First-principles data

Compound; Space group; System; Method; Remark; Result; measured
Ba2LaRuO6; R-3, no. 148; (0001)-plane biaxial strain: -0.75%; HSE06; not the ground state; "highest spin moment of any atom 1.882 μB; strain energy 0.999 meV/atom; mean in-plane stress (negative in compression) -1.354 GPa"; unstrained Ba2LaRuO6 (P-1): ordered moment = 1.96 μB (powder, for Ru, neutron diffraction)
ordered Mo0.5W0.5F5; P-1, no. 2; -; HSE06; -; highest spin moment of any atom 0.826 μB; -
MoAlOCl4; C2/m; -; r2SCAN; doubtful; highest spin moment of any atom 0.814 μB; -
vanadium(IV) selenide; R-3m, no. 166; -; HSE06+D3(BJ); -; highest spin moment of any atom 1.391 μB; -
DyHBr2; P63/mmc; -; r2SCAN+D3(BJ); -; highest spin moment of any atom 4.853 μB; -
NiMoO3; R-3; +2% biaxial strain in the (0001) plane, other dimensions held; HSE06; doubtful: the cells may be in different spin or electronic states, so their differences needn't come from the stated change; highest spin moment of any atom 1.625 μB; -
CrTiSi3C5; P3m1, no. 156; (0001)-plane biaxial strain: +1%; LDA; -; "highest spin moment of any atom 1.797 μB; strain energy 2.943 meV/atom; mean in-plane stress (negative in compression) 4.362 GPa"; -
CaMnF6; R-3, no. 148; -; r2SCAN; doubtful: it relaxed to a cell whose proportions differ from the given one's by over 8%; highest spin moment of any atom 2.568 μB; -
CdMnTe2; Pmm2, no. 25; -; PBE0; not the ground state; highest spin moment of any atom 4.692 μB; -
ilmenite nickel titanium oxide; -; +3% strain applied along the [1-100] axis; r2SCAN0; not the ground state; highest spin moment of any atom 1.768 μB; unstrained NiTiO3 (R-3): ordered moment = 2.25 μB (powder, for Ni, neutron diffraction)
NaGdSe2; R-3m, no. 166; (0001)-plane biaxial strain: -1.6%; BLYP+U; -; highest spin moment of any atom 6.865 μB; -
LiScNiGe; F-43m, no. 216; at the lattice parameters of LiScNiSi; WC; -; highest spin moment of any atom 0.000 μB; -
MnZn2CoSe4; P-42m, no. 111; -; HSE06; -; "highest spin moment of any atom 4.416 μB; excess enthalpy over a mechanical mixture of P-43m MnCo3Se4 and P-43m MnZn3Se4 -5.589 meV/atom"; -
nickel metasilicate; R-3, no. 148; -; HSE06; -; highest spin moment of any atom 1.739 μB; -
CrMo; Fd-3m, no. 227; at the lattice parameters of VMo; OFR2; -; highest spin moment of any atom 0.002 μB; -
CdRhF6; R-3, no. 148; -; HSE06; -; highest spin moment of any atom 0.688 μB; -
SrVF6; R-3m; on the lattice of BaVF6; AM05+SOC; -; "highest spin moment of any atom 0.960 μB; largest orbital moment magnitude on any atom 0.094 μB"; -
manganese(II) niobate; C2/m, no. 12; -; RS-DDH; -; highest spin moment of any atom 4.399 μB; -
PbCrF6; R-3, no. 148; -; HSE06; -; highest spin moment of any atom 1.972 μB; -
titanium monoaluminide; Fd-3m, no. 227; -; r2SCAN; doubtful: two programs disagree under PBEsol; highest spin moment of any atom 1.235 μB; -
Ce2PdZnO6; R-3, no. 148; -; r2SCAN; -; highest spin moment of any atom 1.044 μB; -
wolframite nickel(II) tungstate; -; (100)-plane biaxial strain: +1.5%; vdW-DF2; not the ground state; "highest spin moment of any atom 1.576 μB; strain energy 3.828 meV/atom; mean in-plane stress (negative in compression) 3.666 GPa"; unstrained NiWO4 (P2/c): ordered moment = 2.25 μB (single crystal, for Ni, single-crystal neutron diffraction)
ScNiF6; R-3, no. 148; external pressure of 3 GPa; r2SCAN; -; highest spin moment of any atom 2.250 μB; -
KGdTe2; R-3m, no. 166; +1.6% strain applied along the [0001] axis; r2SCAN; -; "highest spin moment of any atom 7.059 μB; strain energy 1.066 meV/atom; applied uniaxial stress (σ > 0 for tension) 0.591 GPa"; -
Sr2RuBO6; Fm-3m; -; HSE06; not the ground state; highest spin moment of any atom 1.730 μB; -
Al3VO4Cl4; Fmm2, no. 42; at the lattice parameters of Sc3VO4Cl4; BEEF-vdW; -; highest spin moment of any atom 1.887 μB; -
CaRhF6; R-3, no. 148; -; HSE06; doubtful: it relaxed to a cell whose proportions differ from the given one's by over 8%; highest spin moment of any atom 0.687 μB; -
gadolinium orthovanadate; P4/nbm, no. 125; -3% [110] uniaxial strain, lateral dimensions fixed; HISS; -; "highest spin moment of any atom 6.945 μB; strain energy 7.853 meV/atom; applied uniaxial stress (σ > 0 for tension) -7.211 GPa"; -
LiLu2RuO6; P21/c, no. 14; -2.4% strain applied along the [010] axis; r2SCAN-L; -; highest spin moment of any atom 1.966 μB; -
RuNO2F6; Cmmm, no. 65; -; optPBE-vdW; -; highest spin moment of any atom 2.077 μB; -
NiWF6; R-3, no. 148; -; MGGAC; -; highest spin moment of any atom 1.761 μB; -
CoBa2I6; C2/m, no. 12; -; HSE06; -; highest spin moment of any atom 2.688 μB; -